Calculated properties

With HSE06, we obtain for Ca$_{3}$PdPt$_{2}$Sr [R3m] (R3m configuration, 25% heteroatomic pairs) (remark: doubtful: it includes the strain energy of another functional's geometry) a ΔE relative to the R3m ordered structure (50% unlike pairs) of 5.584 meV/atom.

With r²SCAN+D3(BJ), we obtain for Br$_{5}$C$_{2}$F$_{6}$SeTa [Cmc2$_{1}$] (remark: doubtful) an electron band mass of 4.87 m_e.

Calculations on CCoY [P4$_{2}$/mmc] with PBEsol+DMFT yield a calculated E$_{gap}$ of 0.00 eV. As measured, it has a band gap of 0 eV (a metal, no gap).

With GGA-PBEsol, we obtain for FeGe$_{2}$ (iron digermanide) [P4/mmm] (AFM, alternating (001) planes) a lattice parameter along the a axis of 2.815 Å, a length of lattice vector c of 5.350 Å, a density of 7.879 g/cc and an average distance from each atom to its closest neighbor of 2.457 Å. In experiments on FeGe2 (tetragonal, I4/mcm), the density is 7.7 g/cm³.

Calculations on NiO$_{2}$Pr [P4/mmm] with HSEsol yield a calculated E$_{gap}$ of 0.00 eV.

With PET-OMat-S (machine-learned potential), we obtain for ordered InAs$_{0.25}$Sb$_{0.75}$ [Pc] a V/N of 34.7 A^3/atom.

With MACE-MPA-0 (machine-learned potential), we obtain for AlNi [C2/m] (under biaxial strain of -1.5% in the (001) plane) a V/N of 12.8 A^3/atom. In experiments on unstrained AlNi (Pm-3m), the volume is 11.96 Å³/atom (diffraction).

With PBEsol+U, we obtain for Mg$_{3}$Pb$_{2}$S$_{4}$Se$_{2}$Zn [P1] a calculated E$_{gap}$ of 1.80 eV.